{"compound": "FeMoSi2", "system": "(001) film, about 9 Å thick (on the ordered crystal's own axes)", "method": "GGA-PBE", "net spin moment [μB/atom]": 0.36}
{"compound": "(110) NbTiGe₄ surface", "space_group": "#22", "system": "4.3 Å thin film", "method": "DFT-LDA", "work function [eV]": 4.61}
{"compound": "SrLiSbS₃", "space_group": "#14", "method": "GGA-PBE", "calculated energy gap [eV]": 1.63}
{"compound": "(100) YScO₃ surface", "space_group": "#12", "system": "5.8 Å thin film", "method": "GGA-PBEsol", "surface energy [J/m2]": 0.81}
{"compound": "TaK₂RbO₈", "space_group": "#82", "method": "MACE-MPA-0 (machine-learned potential)", "shear modulus (VRH average) [GPa]": 12.23, "VRH-averaged elastic modulus E [GPa]": 32.60, "ω_max(Γ) of the simulation cell [cm^-1]": 838.1, "energy relative to the composition-weighted average of K₃TaO₈ and Rb₃TaO₈ in their I4̄2m forms [meV/atom]": 3.207, "isotropic Poisson ratio (VRH)": 0.333, "polycrystalline longitudinal sound velocity [km/s]": 3.559}
{"compound": "GaCuSSe", "space_group": "#24", "system": "neutral selenium-site vacancy, supercell size: 32 atoms", "method": "GGA-PBE", "mean radial shift ⟨Δr⟩ of the defect's first neighbours (negative if inward) [Å]": 0.027, "maximum change in position of a host atom [Å]": 0.569}
{"compound": "InGaN2", "space_group": "Cm", "system": "(010) surface, 8.4 Å film", "method": "HSE06@PBE", "calculated lowest direct bandgap [eV]": 1.732, "observed": "In0.5Ga0.5N (alloy, wurtzite, P63mc): band gap 1.75 eV (film, 295 K, optical absorption)"}
{"compound": "(111) fluorite-type NiSi₂ surface", "system": "18.7 Å thin film", "method": "PET-MAD-S 1.6 (machine-learned potential)", "surface energy [J/m2]": 1.25}
{"compound": "(100) Al₂O₃ surface", "space_group": "#60", "system": "7.1 Å thin film", "method": "DFT-LDA", "remark": "doubtful: it includes the strain energy of another functional's geometry", "surface energy [J/m2]": 1.56, "observed": "Al2O3 (phase not stated): mean surface energy 0.905 J/m² (face)"}
{"compound": "Ga₂PSb", "space_group": "#160", "method": "vdW-DF", "near-Fermi-level density of states (DOS, window half-width ≈ 0.2 eV) [states/eV per atom]": 0.041}
{"compound": "(010) VTiO₄ surface", "space_group": "#31", "system": "3.7 Å thin film", "method": "r²SCAN", "electron affinity χ [eV]": 4.74}
{"compound": "HfGeTe₄", "space_group": "#36", "system": "neutral germanium-site vacancy, supercell size: 36 atoms", "method": "PBE+D3(BJ)", "remark": "doubtful: the moment doesn't fit the electron count, so bands are partly filled on this k-mesh", "total magnetic moment per cell [Bohr magnetons]": 0.515, "maximum site-projected spin moment [Bohr magnetons]": 0.092}